Simulation summary

Q: What does r²SCAN give for tetragonal Ag2RbCsF6 in P4/mmm (P4/mmm order with 67% unlike pairs) (remark: doubtful: the cells may differ in a second way, such as a distortion that only some of them made, so their differences needn't come from the stated change)?
A: The D_calc is 5.409 g cm⁻³ and the mean nearest-neighbor separation is 2.369 Å.

Q: What does r²SCAN give for orthorhombic Ti3W4Ta in Cmmm?
A: The D_calc is 13.40 g cm⁻³, the mean nearest-neighbor separation is 2.729 Å, the lattice parameter along the a axis is 3.179 Å, the lattice parameter b is 4.547 Å, the unit-cell edge length c is 18.17 Å and the average distance from the Ti site to its 8 nearest neighbors is 2.785 Å.

Q: What does PBEsol give for cubic Cu2Ni in Fm-3m?
A: The D_calc is 7.817 g cm⁻³, the mean nearest-neighbor separation is 2.340 Å, the lattice parameter along the a axis is 5.405 Å and the average distance from the Cu site to its 4 nearest neighbors is 2.340 Å.

Task: estimate the r²SCAN result for Pb3Hg3STe5 in Pmmm.
Answer: D_calc 8.624 g cm⁻³ and average distance from the Hg site to its 6 nearest neighbors 3.124 Å

Task: estimate the PBEsol result for hexagonal CdS (cadmium monosulfide) in P63/mmc.
Answer: D_calc 5.961 g cm⁻³, mean nearest-neighbor separation 2.720 Å, lattice parameter along the a axis 3.818 Å, unit-cell edge length c 6.377 Å and average distance from the Cd site to its 8 nearest neighbors 2.837 Å
As measured, CdS (phase not stated) has a density of 4.82 g/cm³ (single crystal, hexagonal, class 6mm).

Task: estimate the PBEsol result for tetragonal Sn2PbBaO6 in P4/mmm.
Answer: D_calc 8.135 g cm⁻³, mean nearest-neighbor separation 2.216 Å, lattice parameter along the a axis 4.107 Å, unit-cell edge length c 8.204 Å and average distance from the Pb site to its 12 nearest neighbors 2.892 Å

Task: estimate the PBE result for Nb8C5 in R-3m.
Answer: D_calc 7.666 g cm⁻³, mean nearest-neighbor separation 2.187 Å, lattice parameter along the a axis 6.282 Å, unit-cell edge length c 15.28 Å and avg. 1NN shell distance (Nb site) 2.197 Å

Task: estimate the PBE+D3(BJ) result for trigonal Hg2PCl in P3m1.
Answer: D_calc 6.829 g cm⁻³, mean nearest-neighbor separation 2.555 Å, lattice parameter along the a axis 4.305 Å, unit-cell edge length c 7.084 Å and avg. 1NN shell distance (Hg site) 2.634 Å

Q: What does PBE give for trigonal Sn2PdAu in P-3m1?
A: The D_calc is 10.18 g cm⁻³, the mean nearest-neighbor separation is 2.801 Å, the lattice parameter along the a axis is 4.222 Å, the unit-cell edge length c is 5.716 Å and the average distance from the Pd site to its 8 nearest neighbors is 2.801 Å.

Q: What does LDA give for IrPt in R-3m?
A: The D_calc is 22.50 g cm⁻³, the mean nearest-neighbor separation is 2.713 Å, the lattice parameter along the a axis is 2.734 Å, the unit-cell edge length c is 13.24 Å and the average distance from the Pt site to its 12 nearest neighbors is 2.724 Å.

Task: estimate the PBEsol result for cubic PbF2 (plumbous fluoride) in Fm-3m.
Answer: D_calc 7.971 g cm⁻³, mean nearest-neighbor separation 2.550 Å, lattice parameter along the a axis 5.890 Å and average distance from the Pb site to its 8 nearest neighbors 2.550 Å
In the lab, it shows a density of 7.74 g/cm³ (fluorite, single crystal, 296.55 K) and a = 5.94 Å.

Task: estimate the PBEsol result for Cd4CuGaO6 in P2/m.
Answer: D_calc 7.765 g cm⁻³, mean nearest-neighbor separation 2.119 Å, lattice parameter along the a axis 5.553 Å, lattice parameter b 3.285 Å, unit-cell edge length c 7.979 Å and lattice angle β of the conventional cell 94.12 °

Task: estimate the PBEsol result for V6GeGa in Pm-3.
Answer: D_calc 7.030 g cm⁻³, mean nearest-neighbor separation 2.414 Å, lattice parameter along the a axis 4.730 Å and average distance from the Ga site to its 12 nearest neighbors 2.650 Å

Task: estimate the PBEsol result for GaAs (gallium monoarsenide).
Answer: D_calc 5.300 g cm⁻³, mean nearest-neighbor separation 2.451 Å, lattice parameter along the a axis 5.660 Å and average distance from the As site to its 4 nearest neighbors 2.451 Å
Measurements on GaAs (F-43m) find a density of 5.3161 g/cm³ (298 K, given as specific gravity) and a = 5.653 Å (zincblende, table headed low temperature).

Q: What does PBEsol give for ScB3N4 in Cm?
A: The D_calc is 3.268 g cm⁻³, the mean nearest-neighbor separation is 1.550 Å, the lattice parameter along the a axis is 9.086 Å, the lattice parameter b is 2.641 Å, the unit-cell edge length c is 5.859 Å and the lattice angle β of the conventional cell is 105.4 °.

Task: estimate the PBE result for trigonal Ag3HBr2 in P-3m1.
Answer: D_calc 6.817 g cm⁻³, mean nearest-neighbor separation 2.610 Å, lattice parameter along the a axis 3.753 Å, unit-cell edge length c 9.673 Å and average distance from the H site to its 6 nearest neighbors 2.351 Å

Task: estimate the LDA result for cubic AlSc3N4 in Pm-3m.
Answer: D_calc 4.364 g cm⁻³, mean nearest-neighbor separation 2.180 Å, lattice parameter along the a axis 4.360 Å and average distance from the Al site to its 6 nearest neighbors 2.180 Å

Task: estimate the PBE result for tetragonal Na2K2PBr in P4mm.
Answer: D_calc 2.054 g cm⁻³, mean nearest-neighbor separation 3.030 Å, lattice parameter along the a axis 4.967 Å, unit-cell edge length c 7.705 Å and avg. 1NN shell distance (K site) 3.765 Å

Q: What does r²SCAN give for HfSiO4 in P4/mmm?
A: The D_calc is 8.027 g cm⁻³, the mean nearest-neighbor separation is 2.055 Å, the lattice parameter along the a axis is 3.395 Å, the unit-cell edge length c is 4.856 Å and the average distance from the Si site to its 8 nearest neighbors is 2.038 Å.
Experimentally, HfSiO4 (hafnon, zircon type, I41/amd) has a density of 6.976 g/cm³ (from X-ray cell).

Q: What does PBEsol give for trigonal VSi3C4 in P3m1?
A: The D_calc is 3.583 g cm⁻³, the mean nearest-neighbor separation is 1.894 Å, the lattice parameter along the a axis is 3.097 Å, the unit-cell edge length c is 20.45 Å and the average distance from the V site to its 4 nearest neighbors is 1.932 Å.

Task: estimate the PBEsol result for cubic Ba2ZnWO6 (barium zinc tungstate) in Fm-3m.
Answer: D_calc 7.747 g cm⁻³, mean nearest-neighbor separation 2.137 Å, lattice parameter along the a axis 8.100 Å and average distance from the Zn site to its 6 nearest neighbors 2.119 Å
Experiment gives it a = 8.118 Å (powder XRD).

Q: What does PBE+D3(BJ) give for trigonal Re4S4Se3Te in P3m1?
A: The D_calc is 9.157 g cm⁻³, the mean nearest-neighbor separation is 2.474 Å, the lattice parameter along the a axis is 3.239 Å, the unit-cell edge length c is 24.70 Å and the average distance from the Re site to its 6 nearest neighbors is 2.487 Å.

Task: estimate the PBE result for tetragonal Hf2InCsO6 in P4/mmm.
Answer: D_calc 8.152 g cm⁻³, mean nearest-neighbor separation 2.213 Å, lattice parameter along the a axis 4.176 Å, unit-cell edge length c 8.183 Å and average distance from the In site to its 12 nearest neighbors 2.780 Å

Task: estimate the PBE result for 3C-SiC in F-43m (+0.75% uniaxial strain along [110]).
Answer: D_calc 3.139 g cm⁻³, mean nearest-neighbor separation 1.900 Å, min. C–1NN distance 1.900 Å, d_max from C to its first coordination shell 1.906 Å and average Poisson strain -0.113 %
As measured, unstrained SiC (β, fcc, F-43m) has a density of 3.17 g/cm³.

Task: estimate the r²SCAN result for cubic Ca2KRbF6 in Fm-3m (+3% uniaxial strain along [001]).
Answer: D_calc 2.952 g cm⁻³, mean nearest-neighbor separation 2.411 Å, min. K–1NN distance 3.129 Å, d_max from K to its first coordination shell 3.183 Å and average Poisson strain -0.395 %

Task: estimate the PBE result for monoclinic Ta2AlLaS8 in Cm.
Answer: D_calc 4.494 g cm⁻³, mean nearest-neighbor separation 2.342 Å, lattice parameter along the a axis 18.32 Å, lattice parameter b 4.783 Å, unit-cell edge length c 6.670 Å and lattice angle β of the conventional cell 97.48 °

Task: estimate the PBE result for cubic Si3C5 in P-43m (-2.25% biaxial strain in the (001) plane).
Answer: D_calc 3.338 g cm⁻³, mean nearest-neighbor separation 1.725 Å, min. C–1NN distance 1.646 Å, d_max from C to its first coordination shell 1.860 Å and ε⊥ (normal to the (001) plane) 1.266 %

Q: What does PBEsol give for InAl5N5P in P3m1?
A: The D_calc is 3.868 g cm⁻³, the mean nearest-neighbor separation is 1.932 Å, the lattice parameter along the a axis is 3.275 Å, the unit-cell edge length c is 16.22 Å and the average distance from the P site to its 3 nearest neighbors is 2.228 Å.

Task: estimate the PBEsol result for cubic trilithium bismuthide in Fm-3m (+2.4% biaxial strain in the (001) plane).
Answer: D_calc 5.093 g cm⁻³, mean nearest-neighbor separation 2.899 Å, min. Li–1NN distance 2.899 Å, d_max from Li to its first coordination shell 2.899 Å and ε⊥ (normal to the (001) plane) -2.585 %
In the lab, unstrained Li3Bi (cubic, Fm-3m) shows a density of 5.03 g/cm³ (X-ray).

Task: estimate the PBEsol result for cubic PbCdCs2Br6 in Fm-3m (-2% biaxial strain in the (001) plane).
Answer: D_calc 4.998 g cm⁻³, mean nearest-neighbor separation 2.969 Å, min. Br–1NN distance 2.677 Å, d_max from Br to its first coordination shell 2.948 Å and ε⊥ (normal to the (001) plane) 1.117 %

Task: estimate the PBE result for beta-NaFeO2-type zinc germanium dinitride.
Answer: D_calc 5.853 g cm⁻³, mean nearest-neighbor separation 1.925 Å, lattice parameter along the a axis 5.518 Å, lattice parameter b 6.499 Å, unit-cell edge length c 5.254 Å and shortest Zn nearest-neighbor distance 2.044 Å
As measured, it has a = 5.454, b = 6.441, c = 5.194 Å (diffraction, on the paper's own axes).

Q: What does PBE give for tetragonal PbSnSr2O6 in P4/mmm?
A: The D_calc is 6.685 g cm⁻³, the mean nearest-neighbor separation is 2.244 Å, the lattice parameter along the a axis is 4.199 Å, the unit-cell edge length c is 8.412 Å and the average distance from the Sn site to its 6 nearest neighbors is 2.077 Å.